First-principles data

FeCo4 in P-3m1, (10-10) surface, 8.5 Å film by HSE06 -> computed band gap 0.00 eV
Y2ScN3 in P-3m1, (11-20) surface, 8.4 Å film by HSEsol -> computed band gap 1.00 eV
LaCoN₃ in C2/m, (010) facet, 6.0 Å film by BLYP -> computed band gap 0.00 eV
VW₂Si₆ in Immm, (010) facet, 3.9 Å film by r2SCAN+rVV10 -> computed band gap 0.00 eV
Tl₅Br₄I in C2/m, (100) facet, 6.8 Å film by HSE06 -> computed band gap 3.13 eV
YScCu2 in P4/mmm, (110) surface, 9.4 Å film by HISS -> computed band gap 0.00 eV
SnMoO₄ in I4₁md by r²SCAN (remark: not the ground state) -> computed band gap 0.00 eV
monoclinic WP₂ by r2SCAN+SOC -> computed band gap 0.00 eV [experiment: WP2 (Cmc21): band gap = 0 eV (a metal, no gap)]